First-principles data

Compound & Space group & Functional & Result & experiment \\
\hline
K3Ga3Sn12Ge8 & Pm-3n, cubic & hybrid DFT (HSE06) & calculated minimum direct band gap 1.50 eV & - \\
CsInSi7Te12 & P1, triclinic & DFT (PBEsol) & calculated minimum direct band gap 1.74 eV; calculated band gap with SOC 1.61 eV & - \\
Ti3TaFe2NiIrAs4 & Pmm2, orthorhombic & hybrid DFT (HSE06) & calculated minimum direct band gap 1.55 eV & - \\
Sc4C3 & I-43d, cubic & hybrid DFT (HSE06) & calculated minimum direct band gap 1.03 eV; mass density 3.85 g cm⁻³; energy relative to competing phases -39 meV per atom & - \\
PtAsP & P213, cubic & hybrid DFT (HSE06) & calculated minimum direct band gap 1.82 eV & - \\
CuAu3O6 & P1 & hybrid DFT (HSE06) & calculated minimum direct band gap 2.11 eV & - \\
LaSb3Te6 & R3m, rhombohedral & hybrid DFT (HSE06) & calculated minimum direct band gap 0.56 eV & - \\
CdGa2GeN4 & I-42m, tetragonal & hybrid DFT (HSE06) & calculated minimum direct band gap 2.49 eV; calculated band gap with SOC 2.48 eV & - \\
C2H4B7N7 & Pm, monoclinic & hybrid DFT (HSE06) & calculated minimum direct band gap 5.85 eV & - \\
YVO4 & I41/amd & hybrid DFT (HSE06) & calculated minimum direct band gap 4.49 eV; calculated band gap with SOC 4.49 eV & optical gap = 3.78 eV (at an unstated temperature, by optical absorption, on a single crystal), band gap = 3.8 eV \\
Na4Ga3Ti3O12Cl & P-43n, cubic & hybrid DFT (HSE06) & calculated minimum direct band gap 6.05 eV & - \\
V3O4 & I-43m & DFT (r2SCAN) & calculated minimum direct band gap 0.43 eV & - \\
SrSnN2 & R-3m, rhombohedral & hybrid DFT (HSE06) & calculated minimum direct band gap 2.24 eV & - \\
CuZn2AlTe4 & I-4, tetragonal & hybrid DFT (HSE06) & calculated minimum direct band gap 2.04 eV; calculated band gap with SOC 1.79 eV & - \\
BiScO3 & R-3, rhombohedral & hybrid DFT (HSE06) & calculated minimum direct band gap 3.17 eV & - \\
SnS & P213, cubic & hybrid DFT (HSE06) & calculated minimum direct band gap 2.27 eV & SnS (orthorhombic puckered-layer (Pmcn), Pnma): smallest direct gap = 1.28 eV (300 K, polarized reflection/transmission) \\
TlBiO2 & R3m, rhombohedral & hybrid DFT (HSE06) & calculated minimum direct band gap 0.48 eV & - \\
Y2Te3 & Immm, orthorhombic & HSE06+D3 & calculated minimum direct band gap 1.75 eV; mass density 5.67 g cm⁻³; energy relative to competing phases 74 meV per atom & - \\
InSb2S4Cl & C2/m, monoclinic & hybrid DFT (HSE06) & calculated minimum direct band gap 1.99 eV; calculated band gap with SOC 1.96 eV & - \\
BeZn8As6 & Cmm2, orthorhombic & hybrid DFT (HSE06) & calculated minimum direct band gap 0.61 eV & - \\
Rb4LiSn8TeBr3Cl16 & P1, triclinic & HSEsol & calculated minimum direct band gap 3.00 eV; calculated band gap with SOC 2.84 eV; mass density 3.79 g cm⁻³; energy relative to competing phases 30 meV per atom & - \\
Pt2TiO6 & Pbcn, orthorhombic & r2SCAN+U & calculated minimum direct band gap 1.53 eV & - \\
kesterite Ag2ZnGeS4 & I-4 & hybrid DFT (HSE06) & calculated minimum direct band gap 2.15 eV & Ag2ZnGeS4 (tetragonal, I-42m): band gap = 2.5 eV \\
Cu2CdSnSe2S2 & C2, monoclinic & hybrid DFT (HSE06) & calculated minimum direct band gap 0.86 eV & - \\